First-principles data

Within DFT-r2SCAN, tetragonal intermetallic V2AgCu (space group P4mm, tetragonal) is found to have a basal-plane ρλ of 7.022 10⁻¹⁶ Ω m² and a product of resistivity and electron mean free path along the c direction of 12.59 10⁻¹⁶ Ω m². Within PBEsol+DMFT, Ta2Ni4Al3Ge3 (space group I4/mmm) is found to have a largest local d moment surviving at long times in the paramagnet of 0.000 Bohr magnetons, a maximum equal-time d-shell moment of 0.919 Bohr magnetons and a mass enhancement factor of 1.053. orthorhombic Mg4S2SeTe (space group Amm2, orthorhombic) was studied in DFT-PBEsol, where its frequency of the lowest Γ-point optical mode (negative values denote imaginary frequencies) equals 45.93 cm-1, its ⟨ε_∞⟩ equals 4.771 and its isotropically averaged refractive index n(λ → ∞) equals 2.184. Within optB88-vdW, tetragonal lead cadmium selenide Pb6CdSe7 (space group I4/mmm, tetragonal) is found to have a calculated bandgap of 0.56 eV. Within MACE-MPA-0 (machine-learned potential), trigonal CdHg5S2Te4 (space group P3m1, trigonal) is found to have a frequency of the lowest Γ-point optical mode (negative values denote imaginary frequencies) of 15.03 cm-1. PdAu2Sn4 (space group R-3m) was studied in DFT-PBEsol, where its frequency of the lowest Γ-point optical mode (negative values denote imaginary frequencies) equals 27.80 cm-1. Within DFT-PBEsol, IrAsTe (space group P213) is found to have a cell volume per atom of 19.6 Å^3/atom. trigonal ruthenium phosphide Ru3P2 (space group P-3m1, trigonal) was studied in DFT-HSE06, where its calculated bandgap equals 0.00 eV. tetragonal FGdSe (space group P4/nmm, tetragonal) (on the lattice of GdSF) was studied in DFT-HSE06, where its highest spin moment of any atom equals 6.977 Bohr magnetons. Within r2SCAN+SOC, trigonal tantalum titanium vanadium nitride Ta2TiV2N5 (space group P3m1, trigonal) is found to have a calculated bandgap of 0.00 eV. antiperovskite Y3TlC (space group Pm-3m) was studied in DFT-PBEsol, where its G_H equals 67.58 GPa, its Hill-averaged Young's modulus equals 159.7 GPa, its single-crystal elastic constant C11 equals 183.1 GPa, its single-crystal elastic constant C12 equals 33.89 GPa, its single-crystal elastic constant C44 equals 63.27 GPa and its Poisson's ratio (Voigt–Reuss–Hill average) equals 0.182. Within OFR2, tetragonal As4Ga2SiZn (space group I-42m, tetragonal) (-1% biaxial strain in the (100) plane) is found to have an E(ε) − E(0) of 2.026 meV atom⁻¹ and an avg. in-plane stress (+ = tension) of -1.297 GPa. Within DFT-PBEsol, monoclinic intermetallic TiTaCu2 (space group P2/m, monoclinic) is found to have a cell volume per atom of 14.4 Å^3/atom. Within r2SCAN+D3(BJ), orthorhombic AsGeSe (space group Pnna, orthorhombic) (-3% biaxial strain in the (001) plane) is found to have a cell volume per atom of 24.8 Å^3/atom. Experiment gives unstrained AsGeSe (Pnna) a volume of 24.94 Å³/atom (diffraction). Within r2SCAN50, Sr2AuO2Cl (space group R-3m) (on the lattice of Sr2AuO2Br) is found to have a calculated bandgap of 6.93 eV. Ag5Al (space group P4/mmm) (at 1.5 GPa) was studied in r2SCAN+SOC, where its cell volume per atom equals 16.7 Å^3/atom. trigonal intermetallic Ni2AuSn2 (space group P3m1, trigonal) (at 3 GPa) was studied in WC, where its cell volume per atom equals 16.4 Å^3/atom. rhombohedral ordered Ge0.25Si0.75 (space group R3m, rhombohedral) (-0.8% biaxial strain in the (0001) plane) was studied in vdW-DF3-opt1, where its cell volume per atom equals 20.5 Å^3/atom. Fe2Pd (space group Cmmm) was studied in DFT-HSE06, where its calculated bandgap equals 0.00 eV. Ag2Fe2TeS3 (space group C2) was studied in DFT-HSE06 (remark: not the ground state; doubtful), where its calculated bandgap equals 0.00 eV. tetragonal intermetallic Ta2TiNi (space group P4mm, tetragonal) was studied in DFT-PBEsol, where its E_f equals -0.11 eV atom⁻¹. tetragonal calcium cobalt silicide CaCo2Si2 (space group I4/mmm, tetragonal) (on the lattice of CaAg2Si2) was studied in TM, where its magnetic moment equals 0.20 μ_B/atom. Mo3As2P (space group P-62c) was studied in rev-vdW-DF2, where its E_f equals -0.36 eV atom⁻¹. TiAs (space group P63/mmc) (at 7.5 GPa) was studied in r2SCAN-L, where its cell volume per atom equals 16.5 Å^3/atom.